{"formula": "Y2Si3Al3", "sg": "Pmmm", "xc": "r²SCAN+SOC", "cell volume per atom [Å^3/atom]": 18.4}
{"formula": "SrLaSbS", "sg": "R3m", "xc": "r²SCAN+SOC", "cell volume per atom [Å^3/atom]": 31.9}
{"formula": "Co2CrS4", "sg": "P-42m", "xc": "vdW-DF-cx", "remark": "doubtful", "cell volume per atom [Å^3/atom]": 17.4}
{"formula": "ordered BeSe0.4Te0.6", "sg": "I-4m2", "case": "under 3 GPa", "xc": "DFT (PBEsol)", "cell volume per atom [Å^3/atom]": 19.1}
{"formula": "In3NAs2", "sg": "P3m1", "xc": "DFT-LDA", "cell volume per atom [Å^3/atom]": 23.2}
{"formula": "MgCd3Te4", "sg": "R3m", "xc": "PET-OMAD-S (machine-learned potential)", "cell volume per atom [Å^3/atom]": 34.0}
{"formula": "Ag4Al", "sg": "Immm", "xc": "DFT-LDA", "cell volume per atom [Å^3/atom]": 15.8}
{"formula": "Mn3Si", "sg": "Pm-3n", "xc": "MACE-MPA-0 (machine-learned potential)", "cell volume per atom [Å^3/atom]": 11.1, "measured": "Mn3Si (Fm-3m): volume 11.67 Å³/atom (diffraction)"}
{"formula": "1T-HfS2", "sg": "P-3m1", "case": "at 2 GPa", "xc": "PET-OMAD-S+D3(BJ) (machine-learned potential)", "cell volume per atom [Å^3/atom]": 19.5}
{"formula": "ordered Mg0.25Hg0.75S0.75Te0.25", "sg": "Pmn21", "xc": "HSE06 hybrid DFT", "cell volume per atom [Å^3/atom]": 27.3}
{"formula": "In4NP2As", "sg": "P3m1", "xc": "PET-MAD-S 1.6 (machine-learned potential)", "cell volume per atom [Å^3/atom]": 23.6}
{"formula": "Mg3Y2Hf", "sg": "P4/mmm", "xc": "DFT (PBEsol)", "cell volume per atom [Å^3/atom]": 24.4}
{"formula": "SnS", "sg": "Cmc21", "case": "under biaxial strain of -3% in the (001) plane", "xc": "rev-vdW-DF2", "cell volume per atom [Å^3/atom]": 24.0, "measured": "unstrained SnS (Pnma): volume 24.54 Å³/atom (diffraction)"}
{"formula": "GeS2", "sg": "P21", "xc": "rev-vdW-DF2", "cell volume per atom [Å^3/atom]": 24.5, "measured": "GeS2 (I-42d): volume 22.88 Å³/atom (diffraction)"}
{"formula": "GaAl2P3", "sg": "I-4m2", "xc": "r2SCAN meta-GGA", "cell volume per atom [Å^3/atom]": 20.4}
{"formula": "double perovskite Ba2ScNbO6", "case": "under 8 GPa", "xc": "SCAN+rVV10", "cell volume per atom [Å^3/atom]": 13.3}
{"formula": "α-V2O5", "sg": "Pmmn", "case": "-1% biaxial strain in the (001) plane", "xc": "DFT (PBEsol)", "cell volume per atom [Å^3/atom]": 12.8, "measured": "unstrained V2O5 (Pmmn): volume 12.65 Å³/atom (diffraction)"}
{"formula": "Rb2SnF2Cl4", "sg": "C2/m", "xc": "HSE06 hybrid DFT", "cell volume per atom [Å^3/atom]": 28.5}
{"formula": "ordered BaGe0.5Si0.5N2", "sg": "I-4", "xc": "DFT (PBEsol)", "cell volume per atom [Å^3/atom]": 15.0}
{"formula": "ZnO", "sg": "P3m1", "case": "under biaxial strain of +2.4% in the (0001) plane", "xc": "PET-OMat-S (machine-learned potential)", "cell volume per atom [Å^3/atom]": 12.8, "measured": "unstrained ZnO (P63mc): volume 11.90 Å³/atom (293 K, diffraction)"}
{"formula": "Ba2AlTaO6", "sg": "Fm-3m", "case": "+1.5% uniaxial strain along [001]", "xc": "r2SCAN meta-GGA", "cell volume per atom [Å^3/atom]": 12.7}
{"formula": "Mg2PbSnTe4", "sg": "Pmm2", "xc": "HSE06 hybrid DFT", "cell volume per atom [Å^3/atom]": 30.0}
{"formula": "BaZnCu2P2", "sg": "P-3m1", "xc": "DFT-LDA", "cell volume per atom [Å^3/atom]": 17.0}
{"formula": "CuHg2GaS4", "sg": "I-4", "xc": "r²SCAN+rVV10+SOC", "cell volume per atom [Å^3/atom]": 21.5}